Calculated properties

Task: estimate the HSE06 result for BeBCN3 (P1).
Answer: calculated lowest direct bandgap 3.37 eV

As measured, TaCrO4 (alloy, P42/mnm) has a band gap of 2.82 eV (UV-vis diffuse reflectance).
Task: estimate the r²SCAN+U result for TaCrO<sub>4</sub> (P2/m).
Answer: calculated lowest direct bandgap 1.58 eV

In experiments on AlN (F-43m), the smallest direct gap is 5.93 eV (film, spectroscopic ellipsometry). In experiments on AlN (P63mc), the density is 3.25 g/cm³ (ceramic).
Task: estimate the r²SCANh result for AlN (Fm-3m).
Answer: calculated lowest direct bandgap 7.43 eV, ρ 4.17 g cm⁻³ and energy relative to the most stable decomposition products 162 meV atom⁻¹

Measurements on CdSe (F-43m) find a band gap of 1.7 eV (zincblende, 300 K), a band gap of 1.7 eV (sphalerite, 300 K, direct) and a density of 5.66 g/cm³ (zinc blende).
Task: estimate the HSE06 result for cubic CdSe (F-43m).
Answer: calculated lowest direct bandgap 1.47 eV, calculated band gap in the presence of spin-orbit coupling 1.34 eV, ρ 5.48 g cm⁻³ and energy relative to the most stable decomposition products -432 meV atom⁻¹

In experiments on TiS3 (P21/m), the band gap is 1.3 eV.
Q: What does HSE06 give for TiS3 (P21/m)?
A: The calculated lowest direct bandgap is 1.10 eV.

Task: estimate the HSE06 result for Sr6AuAl7O16 (I-42d).
Answer: calculated lowest direct bandgap 3.53 eV

In the lab, GaN (F-43m) shows a band gap of 3.23 eV (cubic, 300 K) and a density of 6.02 g/cm³ (zinc blende, 300 K, X-ray density).
Q: What does HSE06 give for beta-GaN?
A: The calculated lowest direct bandgap is 3.00 eV, the ρ is 6.11 g cm⁻³ and the energy relative to the most stable decomposition products is 10 meV atom⁻¹.

Task: estimate the r²SCANh result for Ni5MnTi2O12 (P1).
Answer: calculated lowest direct bandgap 2.01 eV, ρ 5.53 g cm⁻³ and energy relative to the most stable decomposition products 33 meV atom⁻¹